La<sub>4</sub>Au<sub>2</sub>Zn<sub>5</sub>Ag (space group Fmm2); HSE03; density of electronic states g(E) within roughly 0.4 eV on either side of the Fermi level 0.713 states/eV per atom
Zr<sub>2</sub>Nb<sub>2</sub>Zn (space group I4/mmm); r2SCAN; density of electronic states g(E) within roughly 0.2 eV on either side of the Fermi level 1.016 states/eV per atom; ħω_p (directional average) 4.786 eV; basal-plane Drude plasma energy ħω_p 5.397 eV; c-axis Drude plasma frequency 3.234 eV; orientation-averaged ρλ product 8.644 10⁻¹⁶ Ω m²; product of resistivity and electron mean free path in the ab plane 6.696 10⁻¹⁶ Ω m²
Ca<sub>4</sub>La<sub>4</sub>IrRu (space group I4/mmm), biaxial ε<sub>∥</sub> = +0.5%, (001) plane; r2SCAN (remark: without LO-TO splitting); maximum zone-center phonon frequency (no LO-TO splitting) 210 cm-1
MgCu<sub>4</sub>Sn (space group F-43m); SCAN+rVV10; density of electronic states g(E) within roughly 0.2 eV on either side of the Fermi level 0.138 states/eV per atom
LaFBr<sub>2</sub> (space group P6<sub>3</sub>/mmc), +1.5% [11-20] uniaxial strain, lateral dimensions fixed; rVV10; E(ε) − E(0) 1.663 meV atom⁻¹; axial stress under uniaxial loading (tensile positive) 1.292 GPa
CaZn<sub>4</sub>Si<sub>3</sub> (space group P4/mmm); PBEsol; density of electronic states g(E) within roughly 0.2 eV on either side of the Fermi level 0.222 states/eV per atom; modulus of rigidity (Hill average) 29.32 GPa; VRH Young's modulus 78.35 GPa; C<sub>11</sub> 104.5 GPa; C<sub>12</sub> 61.56 GPa; C<sub>13</sub> 67.83 GPa
WZ AlAs; PBEsol; theoretical lowest direct band-gap energy E<sub>dir</sub> 1.704 eV [lab value: AlAs (F-43m): smallest direct gap 3.01 eV (300 K)]
Ta<sub>2</sub>W<sub>2</sub>MoN<sub>5</sub> (space group P3m1), uniaxial strain ε = +1.6% along [0001]; PET-OMat-S (machine-learned potential); E(ε) − E(0) 3.651 meV atom⁻¹; axial stress under uniaxial loading (tensile positive) 6.597 GPa
ScNi4Au (space group F-43m); r2SCAN; heat of formation -0.4 eV per atom
ordered Cd<sub>0.25</sub>Zn<sub>0.75</sub>Se (space group R3m), biaxial ε<sub>∥</sub> = -2.4%, (11-20) plane; PBEsol; volume 23 Å³ per atom
CdHg<sub>4</sub>Zn<sub>3</sub>S<sub>8</sub> (space group R3m); PBEsol; heat of formation -0.5 eV per atom
In2GaAl2P5 (space group I-4m2); SevenNet-l3i5 (machine-learned potential); heat of formation -0.4 eV per atom
YV2Ga2 (space group I4/mmm), at 5 GPa; PBEsol; density of electronic states g(E) within roughly 0.2 eV on either side of the Fermi level 0.944 states/eV per atom
HgIn<sub>4</sub>As<sub>4</sub>Se (space group R3m); PET-MAD-S 1.6 (machine-learned potential) (remark: without LO-TO splitting); maximum zone-center phonon frequency (no LO-TO splitting) 225 cm-1
CuAg<sub>3</sub>In (space group Cm); PET-OMAD-S (machine-learned potential); volume 16 Å³ per atom
TaN (space group P6<sub>3</sub>/mmc); HSE06; volume 10 Å³ per atom [lab value: volume 9.89 Å³/atom (diffraction)]
Hf3Bi2 (space group R-3m); HSE06; volume 25 Å³ per atom
In2NAs (space group P-4m2), -2.4% biaxial strain in the (001) plane; PBEsol; volume 21 Å³ per atom
CuCN (space group P6mm), in the unit cell of AuCN; PET-OMAD-S+D3(BJ) (machine-learned potential) (remark: doubtful: it relaxed to a cell whose proportions differ from the given one's by over 8%; without LO-TO splitting); maximum zone-center phonon frequency (no LO-TO splitting) 2109 cm-1
Sr<sub>2</sub>Sb<sub>2</sub>O<sub>2</sub>S<sub>3</sub> (space group C2/m), biaxial ε<sub>∥</sub> = -1.2%, (001) plane; PBEsol; minimum optical phonon frequency ω<sub>min</sub> at the Γ point (imaginary modes negative) 52.27 cm-1
Cs<sub>2</sub>AgAs (space group Cmcm); HSE06; theoretical lowest direct band-gap energy E<sub>dir</sub> 1.670 eV
AlSc2Ga2N5 (space group R-3m); PET-OMAD-S (machine-learned potential) (remark: without LO-TO splitting); maximum zone-center phonon frequency (no LO-TO splitting) 719 cm-1
Ag<sub>2</sub>MgSnS<sub>3</sub>Se (space group Cm); r²SCAN0; theoretical energy gap 2.5 eV
Mg<sub>2</sub>SiGeO<sub>6</sub> (space group R3); LDA; v<sub>t</sub> (polycrystal) 5.139 km/s; θ<sub>D</sub> from the mean sound velocity 815.0 K